Within HSE, SrAl2O4 in P21 (-0.5% biaxial strain in the (100) plane) is found to have a theoretical E_gap of 5.99 eV. In experiments on unstrained SrAl2O4 (P21), the band gap is 6.5 eV.
Within r²SCAN, Zn6NPBi2 in Fm-3m is found to have a ΔEf of 0.26 eV per atom.
Within r²SCAN, AlB2-type TaB2 (-1.5% uniaxial deformation along [0001]) is found to have a lattice parameter along the a axis of 3.107 Å, a lattice parameter c of 3.258 Å, a ρ_calc of 12.35 g cm⁻³, an average nearest-neighbor distance ⟨dNN⟩ of 2.004 Å, a min. Ta–1NN distance of 2.423 Å and a longest Ta–neighbour distance in the first coordination sphere of 2.423 Å. Experimentally, unstrained TaB2 (AlB2 type, P6/mmm) has a = 3.098, c = 3.241 Å. Experimentally, unstrained TaB2 (P6/mmm) has a density of 12.58 g/cm³.
Within HSE, UReB3 in P63/mmc (under biaxial strain of +2.4% in the (0001) plane) is found to have an electronic density of states near the Fermi level (within about 0.2 eV) of 0.261 states/eV per atom, a total energy per atom referenced to zero strain of 25.77 meV per atom and a ⟨σ∥⟩ (tension positive) of 14.85 GPa.
Within r²SCAN, AuIn3Bi3 in I4mm is found to have a cell volume per atom of 27.3 Å3/atom.
ZnGeF6 in P-31c was studied in GGA-PBEsol, where its median photon energy of the optical transitions equals 12.74 eV.
Within HSE, Nb2GaSn3 in Fdd2 (at the lattice parameters of Nb2Sn3Pb) is found to have an electronic density of states near the Fermi level (within about 0.4 eV) of 0.377 states/eV per atom.
In4GaN4As in I-4m2 was studied in GGA-PBEsol, where its ρ_calc equals 6.593 g cm⁻³, its average nearest-neighbor distance ⟨dNN⟩ equals 2.163 Å, its lattice parameter along the a axis equals 3.572 Å, its lattice parameter c equals 26.05 Å and its average N-site bond length (4 nearest neighbors) equals 2.133 Å.
Rh6SnPb in C2/m (Cmmm-type ordering) was studied in r²SCAN, where its lattice parameter along the a axis equals 5.691 Å, its unit-cell edge length b equals 7.615 Å, its lattice parameter c equals 5.703 Å, its ρ_calc equals 12.68 g cm⁻³ and its average nearest-neighbor distance ⟨dNN⟩ equals 2.763 Å.
Within r²SCAN, TaNb2Mo3 in P2/m (under biaxial strain of -1% in the (001) plane) is found to have an electronic density of states near the Fermi level (within about 0.2 eV) of 0.644 states/eV per atom, a total energy per atom referenced to zero strain of 2.578 meV per atom and a ⟨σ∥⟩ (tension positive) of -2.115 GPa.
Ga2AlB2N5 in R3m (at 6 GPa) was studied in sX-LDA, where its theoretical E_gap equals 3.66 eV.
Within BEEF-vdW, HfZrO4 in Cmmm is found to have a ΔEf of -3.51 eV per atom.